Computed values

r2SCAN+rVV10 run on monoclinic LiSe6Te2Tl3 (C2/m) finished: volume per atom = 26.8 Å³ per atom
r2SCAN+U run on KCrP4O12 (C2/m) finished: volume per atom = 14.6 Å³ per atom
r2SCAN run on BaRuIrAs2 (I-4m2) finished: volume per atom = 21.6 Å³ per atom
r2SCAN run on monoclinic Nb-V-Pd compound NbV2Pd8 (C2/m) finished: volume per atom = 14.9 Å³ per atom
r2SCAN+rVV10 run on orthorhombic CsHI3Rb (Cmcm) finished: volume per atom = 46.4 Å³ per atom
r2SCAN run on rhombohedral manganese gallium germanide Mn4GaGe3 (R3) finished: volume per atom = 14.5 Å³ per atom
r2SCAN+rVV10 run on monoclinic thallium terbium bismuth sulfide Tl2TbBiS4 (P2/m) finished: volume per atom = 26.4 Å³ per atom
r2SCAN+rVV10 run on Cs2SnI2Cl4 (I4/mmm) finished: volume per atom = 34.8 Å³ per atom
r2SCAN+rVV10 run on triclinic C20H8CoN6S8 (P-1) finished: volume per atom = 13.5 Å³ per atom [observed: volume 14.08 Å³/atom (253 K, diffraction)]
r2SCAN+rVV10 run on rhombohedral cesium cerium plutonium selenide Cs3Ce3PuSe8 (R-3m) finished: volume per atom = 36.0 Å³ per atom
r2SCAN run on orthorhombic cuprous oxide (Cu2O) (Imma) finished: volume per atom = 13.0 Å³ per atom [observed: Cu2O (Pn-3m): volume 12.96 Å³/atom (diffraction)]
r2SCAN run on monoclinic Fe-Pd-Pt compound FePd2Pt8 (C2/m) finished: volume per atom = 15.0 Å³ per atom
r2SCAN run on BaYNiS3 (Cmcm) finished: volume per atom = 22.9 Å³ per atom
r2SCAN run on CaLaZnSn (F-43m) finished: volume per atom = 27.8 Å³ per atom
r2SCAN run on tetragonal Pd-Pt compound Pd8Pt (I4/mmm) finished: volume per atom = 15.0 Å³ per atom
r2SCAN run on cubic zinc chromium selenide ZnCr4Se8 (F-43m) finished: volume per atom = 21.2 Å³ per atom